Cs1 In1 S2 (R$\bar{3}$m) was studied in WC (remark: doubtful), where its hole conductivity effective mass (directional harmonic mean) equals 0.685 m0.
rutile GeO$_2$ (+1.5% shear deformation between [001] and [110]) was studied in HSE12s, where its calculated bandgap equals 4.66 eV. Measurements on unstrained GeO2 (rutile, P42/mnm) find a band gap of 4.68 eV (10 K, optical absorption).
Ba2 Ir1 O3 (Immm) was studied in DFT-HSE06, where its lowest ω$_{opt}$(Γ) (< 0 if imaginary) equals 82.74 cm-1.
NiSi2 (Fm-3m) (+1% uniaxial strain along [110]) was studied in GFN1-xTB (tight binding), where its lowest ω$_{opt}$(Γ) (< 0 if imaginary) equals 170.2 cm-1.
Ag3 Nb1 Se1 Te3 (R3m) was studied in DFT-PBEsol, where its compression modulus equals 25 GPa.
Within WC, F2 I1 K1 (P6$_3$/mmc) (+1.5% biaxial strain parallel to (10$\bar{1}$0)) is found to have a lowest ω$_{opt}$(Γ) (< 0 if imaginary) of -26.92 cm-1.
In1 Mg1 O6 Si1 Y1 (R3) was studied in DFT-PBEsol, where its conduction-band effective mass equals 0.36 m0.
Within DFT-r2SCAN, Ag2 Ba1 Ca1 F2 Te2 (P4mm) (under an applied pressure of 1 GPa) is found to have a ΔV/V$_0$ of -1.875 %.
Ag1 Na1 Rb2 Se4 Ti1 (C222) was studied in DFT (LDA), where its formation enthalpy equals -1.05 eV per atom.
Within rev-vdW-DF2, Ge4 Hf1 Zr3 (Cm) is found to have a calculated bandgap of 0.00 eV.
As1 Eu2 Fe4 P3 (Amm2) (at the lattice parameters of Eu$_2$Pd$_4$AsP$_3$) was studied in DFT-r2SCAN, where its largest atomic spin magnetic moment equals 6.807 Bohr magnetons.
Within DFT-HSE06, Li5Cu (P4/mmm) (on the lattice of Ag5Cu) is found to have an average DOS within approximately ±0.2 eV of the Fermi level of 0.365 states/eV per atom.
Within DFT-r2SCAN, In2 Te1 (R$\bar{3}$m) (under an applied pressure of 2 GPa) is found to have a mean atomic volume of 29.3 Å^3/atom.
chalcopyrite CuGaTe$_2$ (ε = +1.5% along [001], all other strain components zero) was studied in DFT-HSE06, where its calculated lowest direct bandgap equals 1.269 eV, its E$_{strain}$ equals 1.469 meV/atom and its uniaxial tensile stress (negative in compression) equals 1.119 GPa. Measurements on unstrained CuGaTe2 (chalcopyrite, I-42d) find a band gap of 1.23 eV.
Within DFT-PBEsol, Mg2 S1 Se1 (P3m1) (4/4 superlattice) is found to have an isotropic average of the lattice thermal conductivity tensor at 300 K of 9.152 W/(m K), a phonon thermal conductivity perpendicular to the c-axis at 300 K of 11.65 W/(m K), a c-axis κ$_{lat}$ at 300 K of 4.146 W/(m K) and a mean phonon thermal conductivity κ$_{ph}$ at 300 K, excluding phonon-isotope scattering of 9.592 W/(m K).
Co2 Nb1 Si3 (P$\bar{4}$m2) was studied in DFT-PBEsol, where its compression modulus equals 193 GPa.
Within PET-MAD-S 1.6 (machine-learned potential), Mg2CdZn2Te5 (I-4m2) is found to have a formation enthalpy of -0.78 eV per atom.
MgBeZn2Te4 (R3m) (-2.4% biaxial strain in the (10-10) plane, other dimensions held) was studied in DFT-PBEsol, where its lowest ω$_{opt}$(Γ) (< 0 if imaginary) equals 26.78 cm-1.
WC-type WN (+3.6% shear deformation between [1$\bar{1}$00] and [11$\bar{2}$0]) was studied in PET-OMat-S (machine-learned potential) (remark: without LO-TO splitting), where its ω$_{max}$(Γ) equals 385 cm-1.
Within HISS, Cu2CoSiS4 (I-42m) (remark: not the ground state) is found to have a largest atomic spin magnetic moment of 2.639 Bohr magnetons.
Mo1 V5 (P$\bar{3}$m1) (+1.2% biaxial strain parallel to (0001)) was studied in DFT-PBEsol, where its lowest ω$_{opt}$(Γ) (< 0 if imaginary) equals 174.3 cm-1.
Within SevenNet-l3i5 (machine-learned potential), Ga1 In4 P1 Sb4 (R3m) is found to have a lowest ω$_{opt}$(Γ) (< 0 if imaginary) of 22.67 cm-1.
Sb2 Se2 Te1 (R3m) (uniaxial [0001] strain of +0.5%) was studied in rev-vdW-DF2, where its mean atomic volume equals 29.0 Å^3/atom. Measurements on unstrained Sb2 Se2 Te1 (R3m) find a volume of 28.79 Å³/atom (diffraction).
Within DFT-PBEsol, S2 Sn1 Sr1 (P4/mmm) (remark: without LO-TO splitting) is found to have an ω$_{max}$(Γ) of 239 cm-1.
BaLaNi2P2 (P-3m1) was studied in DFT-HSE06, where its calculated bandgap equals 0.00 eV.
RhPdO$_2$ delafossite (uniaxial [11$\bar{2}$0] strain of -1%) was studied in DFT-HSE06, where its lowest ω$_{opt}$(Γ) (< 0 if imaginary) equals 153.7 cm-1.
Ag1 B1 Ti1 (Cmcm) was studied in DFT-PBEsol, where its Debye characteristic temperature from elastic data equals 553.9 K.
Cl2 Rb1 (I4/mmm) was studied in WC (remark: without LO-TO splitting), where its ω$_{max}$(Γ) equals 358 cm-1.
Cu1 Ir2 Ta1 (Immm) was studied in DFT-HSE06, where its average DOS within approximately ±0.4 eV of the Fermi level equals 0.339 states/eV per atom.
Within rev-vdW-DF2, Sn3Pb2S2Se3 (Imm2) (remark: doubtful: it includes the strain energy of another functional's geometry) is found to have a mixing energy relative to Pb$_5$S$_2$Se$_3$ and Sn$_5$S$_2$Se$_3$ in the Immm structure of 3.857 meV/atom.
Within optB86b-vdW, epsilon-Cu$_3$Sn (Pmmn) is found to have a mean atomic volume of 14.3 Å^3/atom. When it is measured, the volume is 14.05 Å³/atom (diffraction).
Within optB88-vdW, Al1 Zn3 (C2/m) (+1% biaxial strain parallel to (010)) is found to have an average DOS within approximately ±0.2 eV of the Fermi level of 0.295 states/eV per atom and a Fermi velocity averaged over the Fermi surface of 13.62 10⁵ m/s.